Computed values

Calculations on ScB3N4 [Pmm2] with rev-vdW-DF2 yield an average volume per atom of 9.5 A^3/atom.
Calculations on Ba2ZrTiO6 [P4/mmm] (at 12 GPa) with DFT (PBEsol) yield an average volume per atom of 12.8 A^3/atom.
With Stillinger-Weber (force field), we obtain for ordered Cd0.5Hg0.5Te [Cm] (Cm ordering, 39% unlike pairs) an average volume per atom of 33.8 A^3/atom.
Calculations on ordered W0.5Mo0.5O3 [Imma] (P = 4 GPa) with HSE06@PBE yield a calculated E_gap of 1.81 eV.
With DFT (PBEsol), we obtain for SrSi2-type BaSi2 a lowest zone-center optical phonon frequency (negative if imaginary) of 53.52 cm⁻¹.
Calculations on HgSb4 (mercury antimonide) [P21/c] with DFT (PBE) yield an average volume per atom of 34.5 A^3/atom.
Calculations on BaPd2As2 [P4/mmm] with DFT (PBE) yield a lattice constant a of 4.412 Å, a lattice parameter c of 5.778 Å, a ρ_calc of 7.383 g cm⁻³ and a ⟨d_NN⟩ of 2.761 Å. Experiment gives it a = 4.344, c = 5.754 Å (CeMg2Si2-type, primitive tetragonal, powder XRD).
With DFT (PBE), we obtain for ordered HfGe0.5Si0.5O4 [R3m] a calculated E_gap of 4.46 eV.
With DFT-LDA, we obtain for ordered In0.5Ga0.5N [P3m1] (+1.5% (0001) biaxial strain) a lowest zone-center optical phonon frequency (negative if imaginary) of 110.2 cm⁻¹.
With DFT (PBEsol), we obtain for LiZn3SbO6 [R-3c] an average volume per atom of 11.6 A^3/atom.
Calculations on NbMo3Se8 (niobium molybdenum selenide) [Pmm2] (-1.5% (001) biaxial strain) with PBE+D3(BJ) yield an average volume per atom of 19.5 A^3/atom.
With r2SCAN+rVV10, we obtain for CoPd2NiGe4 [Pm] (-1.5% biaxial strain in the (001) plane, other dimensions held) an electronic density of states near the Fermi level (within about 0.2 eV) of 0.297 states/eV per atom.
Calculations on TiSiC2 [P3m1] (constrained to the ZrSiC2 lattice) with DFT (PBEsol) yield a ⟨d_NN⟩ of 2.016 Å and a Ti-site bond length averaged over the 4 nearest neighbours of 2.086 Å.
With PET-MAD-S 1.6 (machine-learned potential), we obtain for TiV [Pmmn] a lowest zone-center optical phonon frequency (negative if imaginary) of 69.13 cm⁻¹.
With DFT (PBE), we obtain for Ga2AlAs3 (gallium aluminum arsenide) [I-4m2] (+2% (001) biaxial strain) a lattice constant a of 4.148 Å, a lattice parameter c of 16.88 Å, a ρ_calc of 4.475 g cm⁻³, a ⟨d_NN⟩ of 2.503 Å, a shortest As–X distance (X in the first shell) of 2.498 Å and a longest center-to-vertex distance in the As coordination polyhedron of 2.512 Å.
With DFT-LDA, we obtain for BiVS4 (bismuth vanadium sulfide) [P2/m] (+1% (100) biaxial strain) a total magnetic moment per atom of 0.00 μ_B/atom.
With PBE+U, we obtain for Mg3CoSi2O8 [Imma] a lattice constant a of 5.792 Å, a lattice constant b of 11.54 Å and a lattice parameter c of 8.340 Å.
With PBE+D3(BJ), we obtain for 1T-SnSe2 [P-3m1] a lattice constant a of 3.840 Å, a lattice parameter c of 6.009 Å, a ρ_calc of 5.988 g cm⁻³ and a ⟨d_NN⟩ of 2.730 Å. Measurements on it find a = 3.81, c = 6.14 Å (single crystal) and a density of 6.01 g/cm³ (trigonal).
With WC, we obtain for ZrC (zirconium carbide) [Fm-3m] (constrained to the NbC lattice) an electronic density of states near the Fermi level (within about 0.2 eV) of 0.134 states/eV per atom.
Calculations on a sheet of Zr2WHfSe8 with GFN1-xTB (tight binding) (remark: doubtful: the average over energy may be far from the value at the Fermi level itself, and can even change the other way) yield an electronic density of states near the Fermi level (within about 0.2 eV) of 0.942 states/eV per atom.
With CHGNet 0.3.0 (machine-learned potential), we obtain for ordered Hf0.25Ti0.75O2 [Pmm2] (remark: doubtful: it relaxed to a cell whose proportions differ from the given one's by over 8%) an average volume per atom of 14.0 A^3/atom.
With PBE0, we obtain for ordered Hf0.5Zr0.5O2 [P-4m2] a calculated E_gap of 6.67 eV.
Calculations on Mg2TiSiO6 [R3] with DFT-LDA yield an electron band mass of 2.04 m_e.
Calculations on MgCdTe2 [P3m1] with GW (G0W0 from PBE) yield a calculated E_gap of 2.25 eV.